Within LDA, intermetallic TaTi2W2Mo (space group Amm2, #38) (remark: doubtful: it includes the strain energy of another functional's geometry) is found to have a formation enthalpy of 0.0 eV atom⁻¹.
Within PBEsol, intermetallic MgY2Sc (space group P4/mmm, #123) (remark: doubtful: it relaxed to a cell whose proportions differ from the given one's by over 8%) is found to have a lowest optical phonon frequency at Γ (imaginary shown as negative) of 87.67 cm⁻¹.
Ga3AlPAs3 (space group Amm2, #38) ((001) biaxial strain, ε = -0.75%) was studied in PBEsol (remark: without LO-TO splitting), where its highest-frequency Γ mode without LO–TO splitting equals 380 cm⁻¹.
Within HISS, Sr2Ca2Zn2Bi3As (space group Cm, #8) is found to have a calculated Eg of 0.9 eV.
Within MACE-MPA-0 (machine-learned potential), intermetallic NbAu5 (space group Cmmm, #65) (remark: doubtful: it relaxed to a cell whose proportions differ from the given one's by over 8%) is found to have a mean atomic volume of 18 Å³/atom.
intermetallic Sc3Hf2AlRh6 (space group Immm, #71) ((010) biaxial strain, ε = -2.4%) was studied in HSE06, where its calculated Eg equals 0.0 eV.
Pb6CdSTe6 (space group R3m, #160) ((0001) biaxial strain, ε = -1.5%) was studied in MACE-MPA-0 (machine-learned potential) (remark: without LO-TO splitting), where its highest-frequency Γ mode without LO–TO splitting equals 210 cm⁻¹.
Within r2SCAN+D3(BJ), CsRbBr2F2 (space group I4mm, #107) is found to have a mean atomic volume of 28 Å³/atom.
tetragonal AgGaS2 ((001) biaxial strain, ε = -3%) was studied in PBEsol (remark: doubtful), where its average electronic part of the relative permittivity equals 7.752 and its zero-frequency electronic refractive index (directional average) equals 2.784. In the lab, unstrained AgGaS2 (I-42d) shows an electronic permittivity of 5.7 (optical reflectivity). In the lab, unstrained AgGaS2 (chalcopyrite, I-42d) shows a refractive index of 2.4 (mid-infrared).
ZrWSe2Te2 (space group P2/m, #10) was studied in rev-vdW-DF2, where its electronic density of states near the Fermi level (within about 0.2 eV) equals 0.589 states/eV per atom.
In4Al3PAs6 (space group R3m, #160) was studied in PBEsol, where its reciprocal of the direction-averaged inverse hole effective mass equals 0.102 m₀.
Within PBEsol, intermetallic CoPd2Ni (space group P4/mmm, #123) (remark: without LO-TO splitting) is found to have a highest-frequency Γ mode without LO–TO splitting of 248 cm⁻¹.